Simulation summary

NiTeSe (space group P3m1), (11-20) face, 9.2 Å thick layer by GGA-PBEsol → average nearest-neighbour interatomic distance 2.364 Å, z_max − z_min of the slab's atomic positions 7.566 Å, shortest interatomic distance 2.283 Å
strontium pernitride (SrN2) (space group I4/mmm), (001) face, 12.6 Å thick layer by DFT-LDA → work function 3.12 eV
Cd4As2S (space group P3m1), (11-20) face, 11.1 Å thick layer by r²SCAN → electron affinity χ 4.32 eV
SiGe5N8 (space group Pm), neutral Ge vacancy (site 3 of 5), 28-atom supercell, referenced to the pure elements by DFT-LDA (remark: doubtful: it includes the strain energy of another functional's geometry) → E_f 9.77 eV
half-Heusler TiNiSi, (110) face, 9.9 Å thick layer by r²SCAN → ionization energy 4.22 eV
WC-type niobium mononitride (space group P-6m2) by GGA-PBEsol → mean atomic volume 10.7 Å3/atom [measured: volume 10.44 Å³/atom (diffraction)]
GeSSe (space group P3m1), nanosheet, layer count 2 by PET-OMat-S+D3(BJ) (machine-learned potential) → cleavage energy Ecl 0.35 J m-2
stannic oxide (SnO2) (space group P3221) by HSE06@PBE → calculated E_gap 3.04 eV [measured: SnO2 (tetragonal): band gap 3.6 eV (bulk value)]
antifluorite potassium bromoplatinate, (111) face, 12.2 Å thick layer by r2SCAN+rVV10 → ionization energy 6.60 eV
HfZr2N3 (space group I4/mmm), (110) face, 9.1 Å thick layer by GGA-PBEsol → electronic density of states near the Fermi level (within about 0.2 eV) 0.381 states/eV per atom
corundum-type indium sulphide by r²SCAN (remark: doubtful) → calculated largest Eg near the Fermi energy 1.210 eV, calculated energy separation between the highest filled and lowest empty states 1.210 eV [measured: In2S3 (I41/amd): band gap 2.12 eV (powder, optical characterisation)]
Sn3GeSi2N8 (space group Pm) by GGA-PBE → cell length a 8.281 Å, b 3.202 Å, unit-cell parameter c 8.355 Å, volumetric mass density 5.083 g/cc, average nearest-neighbour interatomic distance 1.844 Å, cell angle beta (conventional cell) 118.3 deg
Sn2PbS3 (space group P-3m1), (10-10) surface, 14.5 Å film by GGA-PBE → ionization energy 4.80 eV
PdHfO3 (space group R-3), (11-20) surface, 5.5 Å film by GGA-PBE (remark: doubtful: the cells may differ in a second way, such as a distortion that only some of them made, so their differences needn't come from the stated change) → average nearest-neighbour interatomic distance 1.996 Å, shortest interatomic distance 1.904 Å
Sb4S3Te3 (space group P1), neutral Te vacancy (site 3 of 3), 40-atom supercell, referenced to the pure elements by MACE-MPA-0+D3(BJ) (machine-learned potential) → E_f 1.28 eV
ZrTi2N3 (space group I4/mmm) by GGA-PBE (remark: doubtful: it includes the strain energy of another functional's geometry) → ΔHf -1.90 eV/atom